1. Ni2AuCd (P4/mmm), -1% uniaxial strain along [100]: DFT-HSE06 calculated band gap 0.00 eV
2. TiPtS4 (P-3m1), on the lattice of TiPtSe4: OFR2 calculated band gap 0.42 eV
3. O<sub>4</sub>PbPt (#109): DSH calculated band gap 2.40 eV
4. BeS<sub>2</sub>TeZn<sub>2</sub> (#156): DFT-HSE06 calculated band gap 1.46 eV
5. H<sub>2</sub>HfSe (#160), (0001) biaxial strain, ε = -0.75%: rev-vdW-DF2 calculated band gap 0.17 eV
6. CuNiP (#129): DFT-HSE06 calculated band gap 0.00 eV
7. Al<sub>3</sub>PdPt<sub>2</sub> (#123): DFT-HSE06 calculated band gap 0.00 eV
8. AlN<sub>2</sub>Sc (#65): DFT-r2SCAN calculated band gap 1.26 eV
9. Ag<sub>7</sub>Cu (#69): SCAN+rVV10 calculated band gap 0.00 eV
10. F (#69), at 1 gigapascals: GLLB-SC calculated band gap 5.58 eV
11. MoSi<sub>2</sub>Zr (#25): DFT (LDA) calculated band gap 0.00 eV
12. FeGe<sub>2</sub> (#69): DFT-HSE06 calculated band gap 0.00 eV [experiment: FeGe2 (I4/mcm): band gap 0 eV (metallic, no gap)]
13. RbLiBr2 (Immm), at 4.5 GPa: DFT-PBEsol calculated band gap 4.29 eV
14. Zn7Se2S4Te (Cm): DD-PBE0 calculated band gap 1.86 eV
15. PbS<sub>4</sub>Sn<sub>2</sub>Zn (#8), biaxially strained by +3% in the (100) plane, cell otherwise fixed: HSEsol calculated band gap 1.70 eV
16. rhombohedral perovskite GaLaO<sub>3</sub>, uniaxial strain ∥ [1-100]: +3.6%, transverse dimensions constant: DFT-HSE06 calculated band gap 4.97 eV [experiment: unstrained GaLaO3 (Pnma): band gap 4.4 eV]